First-principles data

ordered Hf0.5Ti0.5Si (No. 26) by LDA => volume 15.3 Å³ per atom
WVS2Se2 (P-6m2) by LDA => magnetic moment 0.00 μB per atom
ordered ZnS0.25Se0.5Te0.25 (No. 156) by PBEsol => computed band gap 0.21 eV
TeSe5 (P1) by PBEsol => longest distance from Se to its first shell of neighbours 2.643 Å
ZnSiN2 (No. 187), at the lattice parameters of ZnGeN2 by r2SCAN+rVV10 => density of states within about 0.2 eV of the Fermi level 0.312 states/eV per atom, mean Fermi velocity 4.218 10⁵ m/s
MgHgSe2 (Pm), +1% biaxial strain in the (001) plane by LDA => electron effective mass 0.07 electron masses
ordered WS0.75Se1.25 (No. 156), +1% (0001) biaxial strain by PBE+D3(BJ) => computed smallest direct gap 0.927 eV
LiRuIn2 (No. 225) by PBEsol => volume 16.6 Å³ per atom; vs experiment: volume = 16.69 Å³/atom (diffraction)
Ba3MgNb2O9 (No. 164), external pressure of 10 GPa by PET-OMat-S (machine-learned potential) => volume 13.3 Å³ per atom; vs experiment: Ba3MgNb2O9 (P-3m1) at ambient pressure: volume = 13.65 Å³/atom (diffraction)
CsCl-type CoAl, +1.5% strain applied along the [001] axis by PW91 => computed band gap 0.00 eV; vs experiment: unstrained CoAl (Pm-3m): band gap = 0 eV (metallic, no gap)
ordered In0.125Ga0.625Sc0.25N (No. 111), at the lattice parameters of InGa5Al2N8 by PBEsol => mean distance to the nearest neighbour 1.937 Å, mean distance from the Sc site to its 4 nearest neighbours 2.017 Å
HfNb4N5 (No. 87) by PET-OMAD-S (machine-learned potential) => bulk modulus 283 GPa
PbSi11 (No. 156) by SevenNet-l3i5 (machine-learned potential) (remark: without LO-TO splitting) => highest zone-center phonon 461 cm⁻¹
LaScO3 (No. 156) by GW (G0W0 from PBE) => computed band gap 5.37 eV; vs experiment: LaScO3 (Pnma): band gap = 6.0 eV (onset of optical conductivity)
hexagonal Sm2O3 (No. 164) by PBEsol => computed band gap 0.00 eV; vs experiment: Sm2O3 (phase not stated): band gap = 5.0 eV
ordered Cd0.5Zn0.5S0.5Se0.5 (No. 160) by PBEsol => volume 23.4 Å³ per atom